DFT (PBEsol) predicts that trigonal Ga$_{3}$In$_{3}$P$_{2}$As$_{4}$ [P3m1] has an elastic modulus C$_{44}$ of 27.86 GPa, a Hill-averaged Poisson ratio of 0.275, a Vickers hardness H$_{V}$ from an empirical formula of 5.095 GPa, a longitudinal acoustic velocity (polycrystalline average) of 4.585 km/s, a v$_{t}$ (polycrystal) of 2.556 km/s and a Θ$_{D}$ (elastic) of 291.6 K.

HSE06 hybrid DFT gives orthorhombic PbNb$_{5}$ [Cmmm] a volume of 18.6 Å³ per atom.

DFT (PBEsol) gives tetragonal In$_{3}$Ga$_{2}$N$_{5}$ [I4/mmm] a calculated band gap of 0.00 eV.

Experiment gives CuY (Pm-3m) a formation enthalpy of -39 kJ/mol. PET-OMat-S (machine-learned potential) predicts that orthorhombic CuY [Cmcm] has a formation energy from the elements of -0.27 eV atom⁻¹.